DFT results

* Sr₅CaO₆ in C2/m: PET-MAD-S 1.6 (machine-learned potential) shear modulus (Hill average) 61.14 GPa, Young's modulus (Hill average) 150.3 GPa, Poisson's ratio (Hill average) 0.229, longitudinal speed of sound in a polycrystal 6.042 km/s, transverse speed of sound in a polycrystal 3.583 km/s, elastic Debye temperature 462.3 K
* BaY₂O₃ in C2/m: SevenNet-0 (machine-learned potential) shear modulus (Hill average) 34.55 GPa, Young's modulus (Hill average) 92.17 GPa, highest zone-centre vibration of the computed cell 308.6 cm⁻¹, Poisson's ratio (Hill average) 0.334, longitudinal speed of sound in a polycrystal 4.777 km/s, transverse speed of sound in a polycrystal 2.385 km/s
* MgZnAl in I4mm: PET-MAD-S 1.6 (machine-learned potential) shear modulus (Hill average) 28.20 GPa, Young's modulus (Hill average) 72.88 GPa, elastic constant C11 98.86 GPa, elastic constant C12 36.60 GPa, elastic constant C13 37.12 GPa, elastic constant C33 106.8 GPa
* Fe₆Co₄NiPd in C2/m: PET-OMat-S (machine-learned potential) shear modulus (Hill average) 51.58 GPa, Young's modulus (Hill average) 140.4 GPa, highest zone-centre vibration of the computed cell 298.5 cm⁻¹, Poisson's ratio (Hill average) 0.361, longitudinal speed of sound in a polycrystal 5.280 km/s, transverse speed of sound in a polycrystal 2.459 km/s
* GaBP₂ in Cm: PET-MAD-S 1.6 (machine-learned potential) shear modulus (Hill average) 86.67 GPa, Young's modulus (Hill average) 207.8 GPa, highest zone-centre vibration of the computed cell 721.1 cm⁻¹, energy of mixing from GaP and BP in the P63mc structure 136.8 meV/atom, Poisson's ratio (Hill average) 0.199, Vickers hardness (empirical estimate) 13.09 GPa
* Sc2InYN4 in P2/m: DFT (LDA) shear modulus (Hill average) 133.2 GPa, Young's modulus (Hill average) 328.3 GPa, Poisson's ratio (Hill average) 0.232, longitudinal speed of sound in a polycrystal 7.925 km/s, transverse speed of sound in a polycrystal 4.682 km/s
* MnZn₅ in Cmmm: PET-OMat-S (machine-learned potential) shear modulus (Hill average) 32.06 GPa, Young's modulus (Hill average) 85.08 GPa, Poisson's ratio (Hill average) 0.327, longitudinal speed of sound in a polycrystal 4.104 km/s, transverse speed of sound in a polycrystal 2.081 km/s, elastic Debye temperature 286.3 K
* Y2Si3N6 in C2/m: PET-OMat-S (machine-learned potential) shear modulus (Hill average) 75.09 GPa, Young's modulus (Hill average) 191.0 GPa, highest zone-centre vibration of the computed cell 954.8 cm⁻¹, Poisson's ratio (Hill average) 0.272, longitudinal speed of sound in a polycrystal 7.625 km/s, transverse speed of sound in a polycrystal 4.270 km/s
* CdHgZnS3 in Pmm2: PET-OMat-S (machine-learned potential) shear modulus (Hill average) 21.43 GPa, Young's modulus (Hill average) 57.08 GPa, Poisson's ratio (Hill average) 0.332, longitudinal speed of sound in a polycrystal 3.962 km/s, transverse speed of sound in a polycrystal 1.989 km/s, elastic Debye temperature 229.5 K
* InP in Cmc2₁: DFT-r2SCAN shear modulus (Hill average) 34.24 GPa, Young's modulus (Hill average) 87.98 GPa, Poisson's ratio (Hill average) 0.285, longitudinal speed of sound in a polycrystal 4.918 km/s, transverse speed of sound in a polycrystal 2.698 km/s, elastic Debye temperature 303.3 K; vs observed: InP (F-43m): shear modulus 33 GPa, Young's modulus 89 GPa, Poisson's ratio 0.292 (isotropic average of measured elastic constants), transverse speed of sound 3.08 km/s; InP (zincblende, F-43m): longitudinal speed of sound 5.13 km/s (300 K), Debye temperature 420 K (273 K, calorimetric)
* Pt₇Ag in Fm-3m: EAM (force field) shear modulus (Hill average) 64.62 GPa, Young's modulus (Hill average) 179.7 GPa, elastic constant C11 334.5 GPa, elastic constant C12 242.8 GPa, elastic constant C44 81.31 GPa, Poisson's ratio (Hill average) 0.390
* ordered In₀.₂₅Ga₀.₇₅P₀.₂₅Sb₀.₇₅ in Amm2: PET-MAD-S 1.6 (machine-learned potential) shear modulus (Hill average) 26.14 GPa, Young's modulus (Hill average) 66.56 GPa, Poisson's ratio (Hill average) 0.273, Vickers hardness (empirical estimate) 3.947 GPa, longitudinal speed of sound in a polycrystal 3.976 km/s, transverse speed of sound in a polycrystal 2.221 km/s
* ordered In₀.₈Al₀.₂P₀.₆Sb₀.₄ in Imm2: PET-OMat-S (machine-learned potential) shear modulus (Hill average) 26.18 GPa, Young's modulus (Hill average) 67.06 GPa, Poisson's ratio (Hill average) 0.281, Vickers hardness (empirical estimate) 3.954 GPa, longitudinal speed of sound in a polycrystal 4.262 km/s, transverse speed of sound in a polycrystal 2.354 km/s
* Cs₂RbTlPd₂S₄ in Cm: MACE-MPA-0 (machine-learned potential) shear modulus (Hill average) 10.08 GPa, Young's modulus (Hill average) 26.30 GPa, highest zone-centre vibration of the computed cell 312.2 cm⁻¹, energy of mixing from CsRbPdS2 and CsTlPdS2 in the Imm2 structure -1.136 meV/atom, Poisson's ratio (Hill average) 0.304, longitudinal speed of sound in a polycrystal 2.666 km/s
* BiCuO₂ in P6₃/mmc: PET-OMat-S+D3(BJ) (machine-learned potential) shear modulus (Hill average) 19.10 GPa, Young's modulus (Hill average) 54.08 GPa, elastic constant C11 134.7 GPa, elastic constant C12 74.14 GPa, elastic constant C13 90.63 GPa, elastic constant C33 215.5 GPa
* Cd2SnS3 in P-3m1: DFT (LDA) shear modulus (Hill average) 34.34 GPa, Young's modulus (Hill average) 90.61 GPa, elastic constant C11 129.5 GPa, elastic constant C12 59.97 GPa, elastic constant C13 64.22 GPa, elastic constant C33 116.2 GPa
* BaAgSi₆ in P4/mmm: PET-OMat-S (machine-learned potential) shear modulus (Hill average) 22.04 GPa, Young's modulus (Hill average) 59.66 GPa, elastic constant C11 104.3 GPa, elastic constant C12 53.67 GPa, elastic constant C13 41.71 GPa, elastic constant C33 128.2 GPa
* LaInAl₃ in I4mm: PET-MAD-S 1.6 (machine-learned potential) shear modulus (Hill average) 28.88 GPa, Young's modulus (Hill average) 76.69 GPa, elastic constant C11 117.0 GPa, elastic constant C12 50.19 GPa, elastic constant C13 52.79 GPa, elastic constant C33 122.0 GPa
* Ta₂TiMoP₄ in P3m1: PET-MAD-S 1.6 (machine-learned potential) shear modulus (Hill average) 116.4 GPa, Young's modulus (Hill average) 281.2 GPa, elastic constant C11 258.5 GPa, elastic constant C12 68.48 GPa, elastic constant C13 117.5 GPa, elastic constant C33 359.0 GPa
* CaPN in P2₁/m: DFT-HSE06 shear modulus (Hill average) 46.55 GPa, Young's modulus (Hill average) 116.5 GPa, Poisson's ratio (Hill average) 0.252, longitudinal speed of sound in a polycrystal 7.023 km/s, transverse speed of sound in a polycrystal 4.045 km/s, elastic Debye temperature 524.8 K
* ordered In₀.₂Al₀.₈N in Imm2: PET-MAD-S 1.6 (machine-learned potential) shear modulus (Hill average) 113.1 GPa, Young's modulus (Hill average) 282.2 GPa, Poisson's ratio (Hill average) 0.248, Vickers hardness (empirical estimate) 17.07 GPa, longitudinal speed of sound in a polycrystal 8.871 km/s, transverse speed of sound in a polycrystal 5.135 km/s
* Ag₃RhCu₆ in Pm: PET-OMat-S (machine-learned potential) shear modulus (Hill average) 41.46 GPa, Young's modulus (Hill average) 112.3 GPa, highest zone-centre vibration of the computed cell 237.3 cm⁻¹, energy of mixing from Rh2Cu3 and Ag2Cu3 in the R-3m structure 38.87 meV/atom, Poisson's ratio (Hill average) 0.354, longitudinal speed of sound in a polycrystal 4.375 km/s
* ordered Sr₀.₇₅Ca₀.₂₅O₂ in P2: DFT-PBEsol shear modulus (Hill average) 35.05 GPa, Young's modulus (Hill average) 91.21 GPa, highest zone-centre vibration of the computed cell 887.5 cm⁻¹, energy of mixing from SrO2 and CaO2 in the C2/c structure 9.890 meV/atom, Poisson's ratio (Hill average) 0.301, longitudinal speed of sound in a polycrystal 5.401 km/s
* LaSeS in Cm: PET-OMat-S (machine-learned potential) shear modulus (Hill average) 21.09 GPa, Young's modulus (Hill average) 54.31 GPa, highest zone-centre vibration of the computed cell 385.5 cm⁻¹, energy of mixing from LaSe2 and LaS2 in the Immm structure 16.03 meV/atom, Poisson's ratio (Hill average) 0.288, longitudinal speed of sound in a polycrystal 3.803 km/s
* InMg₅ in P4/mmm: PET-OMAD-S (machine-learned potential) shear modulus (Hill average) 17.36 GPa, Young's modulus (Hill average) 45.50 GPa, elastic constant C11 67.06 GPa, elastic constant C12 24.10 GPa, elastic constant C13 29.06 GPa, elastic constant C33 62.04 GPa
* Ti₂NbMoN₂ in Imm2: PET-OMAD-S (machine-learned potential) shear modulus (Hill average) 94.72 GPa, Young's modulus (Hill average) 244.2 GPa, Poisson's ratio (Hill average) 0.289, longitudinal speed of sound in a polycrystal 6.767 km/s, transverse speed of sound in a polycrystal 3.687 km/s, elastic Debye temperature 528.8 K
* Ir3Pd3Ge2Si in P-6: PET-OMAD-S (machine-learned potential) shear modulus (Hill average) 53.44 GPa, Young's modulus (Hill average) 147.7 GPa, elastic constant C11 289.2 GPa, elastic constant C12 215.7 GPa, elastic constant C13 165.6 GPa, elastic constant C33 237.8 GPa
* ordered InP₀.₂₅As₀.₅Sb₀.₂₅ in I-4: DFT-r2SCAN shear modulus (Hill average) 28.19 GPa, Young's modulus (Hill average) 72.39 GPa, elastic constant C11 80.71 GPa, elastic constant C12 43.32 GPa, elastic constant C13 43.49 GPa
* Ta₆WPt in I4/mmm: MACE-MPA-0 (machine-learned potential) shear modulus (Hill average) 70.98 GPa, Young's modulus (Hill average) 194.8 GPa, elastic constant C11 360.8 GPa, elastic constant C12 188.6 GPa, elastic constant C13 214.1 GPa, elastic constant C33 327.6 GPa
* LaSbO4 in I41/a: DFT-r2SCAN shear modulus (Hill average) 39.17 GPa, Young's modulus (Hill average) 106.1 GPa, elastic constant C11 201.9 GPa, elastic constant C12 117.7 GPa, elastic constant C13 75.38 GPa
* V2CGa in R-3m: SevenNet-0 (machine-learned potential) shear modulus (Hill average) 49.33 GPa, Young's modulus (Hill average) 134.7 GPa, elastic constant C11 238.5 GPa, elastic constant C12 129.5 GPa, elastic constant C13 134.1 GPa, elastic constant C33 233.5 GPa
* SrSnF6 in P312: DFT-PBEsol shear modulus (Hill average) 12.55 GPa, Young's modulus (Hill average) 32.37 GPa, elastic constant C11 29.90 GPa, elastic constant C12 16.55 GPa, elastic constant C13 24.99 GPa